Task: estimate the PBE result for a sheet of NbSe2.
Answer: lowest optical phonon frequency at Γ (imaginary shown as negative) 122.7 1/cm

Task: estimate the PBE+D3(BJ) result for ordered Ta0.5Nb0.5S2 (P-3m1) (uniaxially strained by +2.4% along [1-100]).
Answer: density of states within about 0.4 eV of the Fermi energy 0.489 states/eV per atom, E_strain 4.855 meV/atom and tension-positive uniaxial stress 3.621 GPa

Task: estimate the PET-OMAD-S+D3(BJ) (machine-learned potential) result for Mg3Bi2S2Cl8 (C2/m).
Answer: E_f -1.29 eV/atom

Q: What does bond-order (force field) give for wurtzite CdSe (uniaxially strained by -3% along [0001])?
A: The lowest optical phonon frequency at Γ (imaginary shown as negative) is 61.93 1/cm.

Q: What does HSE06@PBE give for CsPbBr2I (Amm2)?
A: The calculated electronic band gap is 1.87 eV.

Q: What does r2SCAN+D3(BJ) give for Al3B3N4P2 (Amm2) (remark: doubtful: the average over energy may be far from the value at the Fermi level itself, and can even change the other way)?
A: The density of states within about 0.4 eV of the Fermi energy is 0.090 states/eV per atom.

Task: estimate the PBEsol result for ordered Zr1.5Ti0.5O3Se (Pm).
Answer: calculated minimum direct band gap 1.131 eV

Q: What does PBEsol give for ZnTe (F-43m)?
A: The bulk modulus is 51 GPa.
In experiments on it, the bulk modulus is 51 GPa (zincblende).

Task: estimate the r²SCAN result for YBr3 (Pm-3m).
Answer: shear modulus (VRH average) 15.34 GPa, aggregate Young's modulus Y (VRH) 39.68 GPa, elastic modulus C11 82.79 GPa, elastic modulus C12 6.59 GPa and elastic modulus C44 7.44 GPa

Q: What does HSE06@PBE give for ordered Sn0.5Ge0.5Se (P21/m) (Pm configuration, 0% heteroatomic pairs)?
A: The calculated electronic band gap is 0.84 eV.

Q: What does PBE give for a freestanding sheet of LaI2 (strained +0.8% along both in-plane axes)?
A: The calculated electronic band gap is 0.00 eV.

Q: What does PET-OMAD-S (machine-learned potential) give for Si4CGe3 (Amm2) (+3% axial strain along [100] at fixed cross-section)?
A: The E_strain is 7.770 meV/atom and the tension-positive uniaxial stress is 4.471 GPa.

Task: estimate the MACE-MPA-0 (machine-learned potential) result for KAlZr2O6 (P4/mmm).
Answer: V/N 14.4 A^3/atom

Q: What does MACE-MPA-0 (machine-learned potential) give for zinc-blende SnC (F-43m)?
A: The shear modulus (VRH average) is 48.29 GPa, the aggregate Young's modulus Y (VRH) is 129.3 GPa, the elastic modulus C11 is 166.9 GPa, the elastic modulus C12 is 117.6 GPa, the elastic modulus C44 is 75.56 GPa and the Poisson's ratio νH in the Hill approximation is 0.339.

Task: estimate the SevenNet-l3i5 (machine-learned potential) result for CaHfO2S (P4/mmm) (at a pressure of 6 GPa) (remark: without LO-TO splitting).
Answer: maximum zone-center phonon frequency (no LO-TO splitting) 543 1/cm

Task: estimate the PBE+D3 result for fluorite-type Al2Cu (Fm-3m) (at 10 GPa).
Answer: V/N 14.4 A^3/atom
Experiment gives Al2Cu (I4/mcm) at ambient pressure a volume of 14.96 Å³/atom (diffraction).

Q: What does PBEsol give for CuCrS2 (R3m)?
A: The V/N is 15.6 A^3/atom.
Experimentally, it has a volume of 16.35 Å³/atom (diffraction).

Task: estimate the PBEsol result for Ba2ZrTe4 (I4/mmm) (remark: doubtful).
Answer: density of states within about 0.2 eV of the Fermi energy 0.120 states/eV per atom

Task: estimate the LAK result for Ta2Nb2WC5 (R-3m).
Answer: density of states within about 0.2 eV of the Fermi energy 0.346 states/eV per atom

Task: estimate the PET-OMat-S (machine-learned potential) result for ordered Co2Hf0.5Zr0.5Si2 (Cmmm).
Answer: V/N 13.5 A^3/atom

Task: estimate the PBEsol result for Ge4PbC3 (P3m1).
Answer: density of states within about 0.2 eV of the Fermi energy 0.222 states/eV per atom

Task: estimate the rSCAN result for CoZnTe2 (P-3m1) (+1.5% axial strain along [11-20] at fixed cross-section).
Answer: density of states within about 0.2 eV of the Fermi energy 0.723 states/eV per atom and mean Fermi velocity ⟨vF⟩ 4.146 10⁵ m/s

Task: estimate the PET-OMat-S+D3(BJ) (machine-learned potential) result for AsPN2Cl4 (Cm).
Answer: E_f -0.52 eV/atom

Task: estimate the PBE+D3(BJ) result for Mg2SbCl (R3m).
Answer: lowest optical phonon frequency at Γ (imaginary shown as negative) 88.22 1/cm

Q: What does PET-MAD-S 1.6 (machine-learned potential) give for GaAlSb2 (Cm)?
A: The E_f is -0.24 eV/atom.

Task: estimate the PBEsol result for BaSrHfPbO6 (Pmm2) (remark: doubtful).
Answer: reciprocal of the direction-averaged inverse hole effective mass 1.247 mₑ

Task: estimate the rigid-ion Morse (force field) result for ordered ZnSn0.5Ge0.5O3 (R3) (+1.5% biaxial strain in (10-10), no Poisson relaxation).
Answer: E_strain 6.845 meV/atom and average in-plane stress (tensile positive) 6.880 GPa

Q: What does PBE give for CoNiAl2 (P4/mmm) (lattice fixed to that of CoPtAl2)?
A: The average nearest-neighbor distance ⟨dNN⟩ is 2.571 Å and the average distance from the Ni site to its 14 nearest neighbors is 2.765 Å.

Task: estimate the rev-vdW-DF2 result for FeBN2 (P-3m1).
Answer: lattice parameter a 2.622 Å, c lattice constant 13.07 Å, crystallographic density Dx 4.042 g cm⁻³ and average nearest-neighbor distance ⟨dNN⟩ 1.619 Å

Q: What does PET-OMAD-S (machine-learned potential) give for Ti2Mo3Ni (P3m1)?
A: The V/N is 14.9 A^3/atom.

Task: estimate the r²SCAN result for VCuO4 (Imma) (+1% uniaxial strain along [001]).
Answer: V/N 10.9 A^3/atom

Q: What does PBE give for LaBiAl2O6 (P4/mmm)?
A: The E_f is -2.62 eV/atom.